DFT-r2SCAN predicts that tetragonal VCuZn [I4mm] has a Cu quadrupolar coupling magnitude of 1.09 MHz, a highest-frequency Cu NQR line of 0.551 MHz, a principal EFG component Vzz at the Zn site of -1.67 ×10²¹ V/m², an EFG asymmetry (Zn) of 0.02, a Zn quadrupolar coupling magnitude of 4.94 MHz and a highest-frequency Zn NQR line of 1.48 MHz. DFT-r2SCAN gives tetragonal LaPdPtSi2 [P4/nmm] a lightness in the CIE L*a*b* color space of 73, an a* (CIELAB colour) of 1, a yellowness (b*) of 6 and a C* (CIELAB color) of 6. DFT-r2SCAN gives monoclinic BaErF5 [C2/c] (remark: 4f levels left out) a distance to the convex hull of 6 meV atom⁻¹ and a density of 6.47 g cm⁻³. DFT-r2SCAN predicts that tetragonal Ba2Zn5Si3 [P4mm] has an ε2^inter(3 eV) of 18 and an ε2^inter(5 eV) of 6.5. DFT-r2SCAN gives tetragonal Mg2ZnGa [P4/mmm] a width of the hyperbolic region of 0.00 eV and a mean interband ε″ (800–2500 nm) of 32. DFT-r2SCAN gives tetragonal Ti4Ni15Zn [P4/mmm] an average QTAIM atomic volume of Ti of 8.8 Å³, an average QTAIM atomic volume of Ni of 12.0 Å³ and an average QTAIM atomic volume of Zn of 10.5 Å³. DFT-HSE06 gives double perovskite Sr2MgMoO6 [P21/c] a theoretical Eg of 3.56 eV. Experiment gives Sr2MgMoO6 (I4/m) a band gap of 2.7 eV (powder, diffuse reflectance). DFT-r2SCAN gives hexagonal Ni2TiGa [P63/mmc] a reflectivity for light of wavelength 450 nm of 53 %, a reflectivity for light of wavelength 550 nm of 57 %, a reflectivity for light of wavelength 633 nm of 55 % and a reflectivity for light of wavelength 650 nm of 54 %.